CuMn₃Pt₁₂ in P4/mmm | DFT-LDA | average DOS within approximately ±0.4 eV of the Fermi level: 0.925 states/eV per atom | spin polarization near EF: 20.92 % | highest spin moment of any atom: 3.796 μ_B
Co₈TaW₃ in P4̄m2 | optB86b-vdW | average DOS within approximately ±0.4 eV of the Fermi level: 1.652 states/eV per atom | spin polarization near EF: -7.17 % | highest spin moment of any atom: 0.244 μ_B
IrU in P2₁/c | DFT-LDA | average DOS within approximately ±0.4 eV of the Fermi level: 2.608 states/eV per atom | spin polarization near EF: 26.46 % | highest spin moment of any atom: 0.923 μ_B; vs measured: ordered moment = 0.6 μB (for U)
LaPdSn₂ in Pnma | r2SCAN meta-GGA (remark: doubtful) | average DOS within approximately ±0.4 eV of the Fermi level: 0.435 states/eV per atom
IrPt₁₂Rh₂ in I4/m | DFT (PBEsol) | average DOS within approximately ±0.4 eV of the Fermi level: 1.514 states/eV per atom
CoMn₂Pd₉ in I4/mmm, ordered I4/mmm structure with 67% unlike-atom pairs | r2SCAN meta-GGA | average DOS within approximately ±0.4 eV of the Fermi level: 0.776 states/eV per atom | spin polarization near EF: -29.46 % | highest spin moment of any atom: 4.095 μ_B
NiPd₃Sn₄Zr₄ in Fmm2 | SOGGA11 | average DOS within approximately ±0.4 eV of the Fermi level: 0.833 states/eV per atom
Ti7Ni6 in R-3m, +1.5% biaxial strain in the (0001) plane | r2SCAN meta-GGA | average DOS within approximately ±0.4 eV of the Fermi level: 1.190 states/eV per atom | strain energy: 5.290 meV per atom | ⟨σ∥⟩ (tension positive): 3.958 GPa